Calculated properties

When Heusler TiRu2Al (Fm-3m, no. 225) is calculated with PBE (remark: doubtful: it includes the strain energy of another functional's geometry), the heat of formation is -0.74 eV/atom. We ran PBEsol on F replacing O (F_O) in CsCuO (Cmcm, no. 63) (25% F substitution) and found that its lattice parameter a is 5.918 Å, its unit cell dimension b is 10.53 Å, its c is 4.948 Å, its average bond length at the dopant site (2 nearest neighbors) is 2.087 Å and its per-atom volume change ΔV/V0 is 1.956 %. We ran PET-OMat-S (machine-learned potential) on HfNb2Mo3N6 (P-62m, no. 189) and found that its Hill-averaged shear modulus GH is 186.1 GPa, its E_Hill is 468.2 GPa, its maximum phonon frequency at Γ (simulation cell) is 599.2 1/cm, its alloy formation enthalpy from the P-6m2 parent compounds NbMoN2 and HfMoN2 is -17.90 meV atom⁻¹, its VRH Poisson's ratio is 0.258 and its longitudinal sound velocity vl (polycrystalline) is 7.751 km/s. When Ru (P63/mmc) is measured, the band gap is 0 eV (a metal, no gap). When hexagonal close-packed ruthenium is calculated with PBEsol+SOC, the calculated E_gap is 0.00 eV. When the (110) surface of CoPd2Ni (Pmm2) (8.5 Å film) is calculated with r²SCAN, the DOS within ~0.2 eV of EF is 0.929 states/eV per atom, the spin polarization around the Fermi energy is -70.26 % and the maximum site-projected spin moment is 2.223 μ_B. We ran PET-OMat-S+D3(BJ) (machine-learned potential) on Bi4AsTe2Se2Br (Cm, no. 8) and found that its cell volume per atom is 30.6 Å^3/atom. When CsTlTiF6 (P3m1, no. 156) is calculated with PBEsol (remark: doubtful), the directionally averaged hole effective mass (harmonic mean) is 2.572 m_0. When ordered ZnS0.4Se0.6(100) (I-4m2, no. 119) (film 8.0 angstroms in thickness) is calculated with PBE, the surface formation energy is 0.33 J/m². When RuAg2(111) (Fm-3m, no. 225) (film 10.8 angstroms in thickness) is calculated with PET-OMat-S (machine-learned potential), the surface formation energy is 0.77 J/m². When C40 tantalum digermanide(0001) (film 13.6 angstroms in thickness) is calculated with optB88-vdW, the workfunction is 4.54 eV. When the (10-10) surface of CoCuSn2 (P-3m1) (13.8 Å film) is calculated with PBEsol, the mean nearest-neighbour distance is 2.514 Å, the slab thickness between the outermost nuclei is 12.26 Å and the smallest interatomic separation is 2.477 Å. We ran PBE+D3(BJ) on a sheet of In2Ga2S3Te (Cm) (2 layers) (remark: doubtful) and found that its electron affinity (EA) is 4.37 eV. When a (100) slab of scandium niobate (ScNbO4) (Pmn21, no. 31) (film 6.8 angstroms in thickness) is calculated with PBEsol, the surface formation energy is 1.08 J/m². We ran PBEsol on C substituting for N (site 1 of 3) in Sc3In2N5 (C2/m) (1 in 15) and found that its substitution energy is 3.87 eV. When Pt2Mo-type MoNi2 is calculated with PBEsol, the cell volume per atom is 11.9 Å^3/atom. We ran SCAN on a neutral Sc vacancy in ScInAl2N4 (P3m1) (32-atom cell) and found that its net μ_spin per cell is 3 μ_B and its maximum site-projected spin moment is 0.571 μ_B. We ran rSCAN on an atomically thin sheet of molybdenum sulfide selenide (MoSeS) and found that its electron affinity (EA) is 3.94 eV. When Sr2PdO3(010) (Immm, no. 71) (film 7.9 angstroms in thickness) is calculated with PBEsol, the surface formation energy is 1.18 J/m². Experimentally, NiFe (alloy, Fm-3m) has an ordered moment of 2.6 μB (for Fe, neutron diffuse scattering). When NiFe (R-3m, no. 166) is calculated with r²SCAN, the DOS within ~0.2 eV of EF is 0.754 states/eV per atom, the avg. Fermi velocity vF is 3.900 10⁵ m/s, the spin polarization around the Fermi energy is -64.49 % and the maximum site-projected spin moment is 2.766 μ_B. We ran PBEsol on WMo2(10-10) (P-3m1, no. 164) (film 15.4 angstroms in thickness) and found that its workfunction is 4.17 eV. Measurements on GaN (P63mc) find an ionisation energy of 7.5 eV (p-type; sum of electron affinity and band gap). We ran LDA on hexagonal gallium nitride(10-10) (film 5.6 angstroms in thickness) and found that its VBM depth below vacuum is 6.06 eV. When ScNbC2 (R-3m, no. 166) is calculated with PBEsol, the cell volume per atom is 11.5 Å^3/atom. We ran PBE+D3(BJ) on an atomically thin sheet of GeAsSe and found that its VBM depth below vacuum is 5.52 eV. We ran PBEsol on Au replacing Mg (Au_Mg) (site 1 of 2) in CaMg3H8 (Immm, no. 71) (site fraction 1/6) (remark: doubtful: it relaxed to a cell whose proportions differ from the given one's by over 8%) and found that its substitution energy is 2.43 eV.